DFT results

1. La2BiAlO6 (No. 87): HSE06 computed direct gap Eg,dir 3.792 eV, median of the optical transition energies 8.802 eV
2. cubic hafnium(IV) nitride (No. 220), -2.4% axial strain in the [111] direction: r²SCAN volume 11 A^3/atom [experimental value: unstrained Hf3N4 (I-43d): volume 10.75 Å³/atom (diffraction)]
3. Au4ZnCdO8 (No. 216): r²SCAN mass density 9.512 g cm⁻³, avg. NN distance rNN 2.130 Å, unit-cell edge length a 9.141 Å, ⟨dNN⟩ (Au site, 6-fold coordination) 2.197 Å
4. Ti4RuAlC2 (No. 187): r²SCAN density of states within about 0.2 eV of the Fermi energy 0.633 states/eV per atom
5. NiCo2Cu2Al (Imm2): r²SCAN+rVV10 net magnetic moment μ 0.6 μB per atom
6. VMoS2Se2 (No. 12): r²SCAN+rVV10 density of states within about 0.2 eV of the Fermi energy 0.490 states/eV per atom
7. PbCd3Se3Te (No. 25): HSE06 E_form -0.6 eV atom⁻¹
8. antifluorite rubidium monoxide, at 1 gigapascals: GW (G0W0@HSE06) computed direct gap Eg,dir 4.161 eV
9. Sc4AsSe3 (No. 139): BEEF-vdW volume 21 A^3/atom
10. Sc2Si4O11 (No. 2), at 1.5 gigapascals: r²SCAN+rVV10 average electron effective mass 1.37 m₀
11. Ni4AgPdSn8 (No. 12), -3% biaxial strain parallel to (001): PBEsol (remark: doubtful) strain energy per atom 19.09 meV per atom
12. Mg3TeSe2 (No. 71), -1% biaxial strain parallel to (010): HSE06 distance from Se to its farthest first-shell neighbor 2.841 Å, lattice strain Δd/d0 of the (010) planes 0.609 %
13. ScAgZn2 (No. 225): PBEsol C44 72.27 GPa, Poisson's ratio from the Hill-averaged bulk and shear moduli 0.317, vL (polycrystal) 4.579 km s⁻¹, transverse sound velocity vt of the polycrystalline aggregate 2.373 km s⁻¹, Debye temperature ΘD from the average sound velocity 313.6 K
14. Li2PbF6 (lithium hexafluoroplumbate) (No. 146): HSE06 computed Eg 5.6 eV
15. AgCuCl6 (No. 148), at 4.5 gigapascals: HSE06 (remark: doubtful) computed direct gap Eg,dir 0.506 eV
16. TiNi3Au2 (No. 65): r²SCAN+rVV10 volume 13 A^3/atom